First-principles data

| formula | space group | case | theory | remark | result | experiment |
|---|---|---|---|---|---|---|
| ZnMoN2 | P63/mmc | - | r²SCAN | - | hole mass (harmonic mean over directions) 0.795 m_e | - |
| Cd2 Hg1 La1 Si1 | I4mm | - | PBEsol | - | calculated band gap 0.00 eV | - |
| Ag1 Ca2 N1 Rh1 | P4/mmm | - | SG4 | - | lowest optical phonon at the zone centre (negative if imaginary) 37.26 cm⁻¹ | - |
| LiO | C2/m | at 6 GPa | HSE06 | - | calculated band gap 5.14 eV | LiO (P63/mmc) at ambient pressure: optical gap = 3.0 eV (powder, 295 K, UV/Vis diffuse reflectance) |
| Na2Ga2O2SSe | Pm | +2% biaxial strain in the (001) plane, other dimensions held | GW (G0W0 from PBE) | - | calculated band gap 3.91 eV | - |
| emplectite (CuBiS2) | - | - | PBEsol | - | volume 21.2 Å³ per atom | volume = 21.81 Å³/atom (diffraction) |
| WAuSe4 | P2/m | - | r2SCAN+rVV10 | - | volume 22.8 Å³ per atom | - |
| Al2 Fe9 Zn1 | P-3m1 | - | MACE-MPA-0 (machine-learned potential) | - | energy of formation -0.10 eV per atom | - |
| ScZr2Zn | I-4m2 | - | SCAN | - | density of states within about 0.2 eV of the Fermi level 1.098 states/eV per atom; mean Fermi velocity 2.584 10⁵ m/s | - |
| Cd2 Mn1 S3 | P6_3mc | +3% equibiaxial strain in (11-20), other strain components zero | PBEsol | not the ground state | net moment 0.83 μB per atom | - |
| Ni1 Ru1 Sc2 | Fm-3m | - | PBEsol | doubtful: two programs disagree under PBEsol | resistivity at 300 K 5.2 μΩ cm | - |
| CH3Cl | Cmc2_1 | external pressure of 3 GPa | rVV10 | - | calculated smallest direct gap 5.636 eV | - |